DFT results

Compound & Space group & Case & Functional & Remark & Result & experimental value \\
\hline
Hf₂Cu₆C & Fm3̄m, cubic & - & LDA & doubtful: it includes the strain energy of another functional's geometry & energy of formation 0.30 eV/atom & - \\
Fe₅B₂Si & I4/mcm, tetragonal & uniaxially strained by +2.4% along [100] & PBEsol+DMFT & - & largest lasting moment of a d shell in the paramagnet 1.201 μB; largest instantaneous moment of a d shell 2.054 μB; mass enhancement of the quasiparticles 2.643 & - \\
CS₂ & P4₂/mnm, tetragonal & at 2 GPa & r²SCAN+rVV10 & doubtful & hole mass (harmonic mean over directions) 0.752 m_e & - \\
Sc₂Sn₂O₇ & Fd3̄m, cubic & - & SevenNet-l3i5 (machine-learned potential) & - & shear modulus (Hill average) 81.46 GPa; Young's modulus (Hill average) 210.5 GPa; elastic constant C11 332.8 GPa; elastic constant C12 86.73 GPa; elastic constant C44 61.44 GPa; Poisson's ratio (Hill average) 0.292 & - \\
Ni₄Cu₅ & I4/mmm, tetragonal & - & PBEsol & - & density of states within about 0.2 eV of the Fermi level 1.109 states/eV per atom; spin polarisation near the Fermi level -22.28 %; shear modulus (Hill average) 74.70 GPa; Young's modulus (Hill average) 198.7 GPa; elastic constant C11 326.5 GPa; elastic constant C12 92.05 GPa & - \\
Mn2Pt2Ni3 & Cmmm & - & MACE-MPA-0 (machine-learned potential) & - & lowest optical phonon at the zone centre (negative if imaginary) -46.54 cm⁻¹ & - \\
C₃₈H₅₂N₂O₂ & P1̄, triclinic & - & rVV10 & - & mean electron mass 1.98 m_e & - \\
TaNbRu₂Cu₄ & Pmm2, orthorhombic & - & MACE-MPA-0 (machine-learned potential) & - & bulk modulus 190 GPa & - \\
PbHg₂Se₂Te & Immm, orthorhombic & - & PET-OMAD-S (machine-learned potential) & - & volume 26.3 Å³/atom & - \\
Cu₇Si₂ & P3̄m1, trigonal & at 6 GPa & HSE06 & - & computed band gap 0.00 eV & - \\
TaCo₂ & Fd3̄m, cubic & - & PBEsol & - & density 13.57 g/cm³; mean distance to the nearest neighbour 2.482 Å; lattice constant a 6.639 Å; mean distance from the Co site to its 6 nearest neighbours 2.347 Å & a = 6.732 Å (MgCu2 type (C15)); TaCo2 (α, MgZn2 type, P63/mmc): density = 12.73 g/cm³ (X-ray density, X-ray diffraction) \\
MnRu2PdCo2 & P4mm & on the lattice of MnFe2PdCo2 & PBEsol & - & mean distance to the nearest neighbour 2.441 Å; mean distance from the Ru site to its first shell of neighbours 2.598 Å & - \\
double perovskite Sr₂AlNbO₆ & - & - & HSE06 & - & lattice constant a 7.770 Å; density 5.538 g/cm³; mean distance to the nearest neighbour 2.086 Å; shortest distance from O to its first shell of neighbours 1.914 Å; longest distance from O to its first shell of neighbours 1.971 Å & a = 7.786 Å (experimental cell edge) \\
TiTa₄Mn₅ & P4/mmm, tetragonal & - & LAK & doubtful: it includes the strain energy of another functional's geometry & energy of formation 0.11 eV/atom & - \\
double perovskite La₂FeCoO₆ & R3̄, rhombohedral & uniaxially strained by -1.5% along [0001] & SCAN & - & net moment 0.50 μB/atom & - \\
TiIrCoAl & F4̄3m, cubic & - & MACE-MPA-0 (machine-learned potential) & - & bulk modulus 213 GPa & - \\
SnZrO₃ & P4mm, tetragonal & uniaxially strained by +1% along [110] & r²SCAN & - & volume 14.5 Å³/atom & - \\
La₃AsS₃ & P2₁/m, monoclinic & - & r²SCAN & - & computed smallest direct gap 0.610 eV & - \\
AlB₂N₂P & P3m1, trigonal & - & PBEsol & - & mean electron mass 0.40 m_e & - \\
Ti2Cu6B & Fm-3m & on the lattice of Ti2Ir6B & r²SCAN & - & net moment 0.41 μB/atom & - \\
SrCuInS₃ & Cmcm, orthorhombic & - & MACE-MPA-0+D3(BJ) (machine-learned potential) & - & shear modulus (Hill average) 23.91 GPa; Young's modulus (Hill average) 63.49 GPa; Poisson's ratio (Hill average) 0.328; longitudinal speed of sound in a polycrystal 4.334 km/s; transverse speed of sound in a polycrystal 2.195 km/s; elastic Debye temperature 269.0 K & - \\
In₂B₂PAs₃ & Cm, monoclinic & -0.75% (010) biaxial strain & optB88-vdW & - & computed band gap 0.00 eV & - \\
NbAg₂ & Immm, orthorhombic & - & PBEsol & without LO-TO splitting & top optical phonon 181 cm-1 & - \\
C6N4 & P-43m & - & MACE-MPA-0+D3(BJ) (machine-learned potential) & doubtful & energy of formation 0.25 eV/atom & - \\
Ag4Ga4SeSTe6 & Pm & - & BEEF-vdW & - & density of states within about 0.4 eV of the Fermi level 0.441 states/eV per atom & - \\
CsKNH₅ & Cm, monoclinic & - & DD-RSH-CAM & - & computed band gap 5.85 eV & - \\
SrHfO₃ & Cmcm, orthorhombic & +2% strain along the [100] axis, no transverse cell relaxation & PBEsol & - & mean electron mass 0.55 m_e & - \\
YSc₂Te₃ & P3̄m1, trigonal & - & MACE-MPA-0 (machine-learned potential) & - & bulk modulus 58 GPa & - \\
In₃AlP₂As₂ & Cmm2, orthorhombic & - & PBEsol & - & energy of formation -0.26 eV/atom & - \\
YCdAsO & P4/nmm, tetragonal & - & LDA+SOC & - & computed smallest direct gap 0.706 eV & - \\
BaPb₂Nb₂O₈ & R3m, rhombohedral & - & OFR2 & - & volume 16.6 Å³/atom & - \\
MnCoNi₂B₄ & Pm, monoclinic & - & PET-OMat-S (machine-learned potential) & without LO-TO splitting & top optical phonon 771 cm-1 & - \\